1T-PtSe2 (space group P-3m1) by PBE+D3(BJ) → average volume per atom 19.8 A^3/atom; vs experiment: volume = 20.18 Å³/atom (diffraction)
ordered Sn0.5Ge0.5 (space group P3m1) by DFT-PBEsol → enthalpy of formation 0.08 eV/atom
Cd4SSeTe2 (space group Pm), +3% biaxial strain in the (001) plane by B3PW91 (remark: doubtful: the step to a band edge, which was taken from another method's bands, may not hold here) → calculated minimum direct energy gap 0.803 eV
alpha-AlLiO2 (space group R-3m) by DFT-PBE → calculated minimum direct energy gap 6.255 eV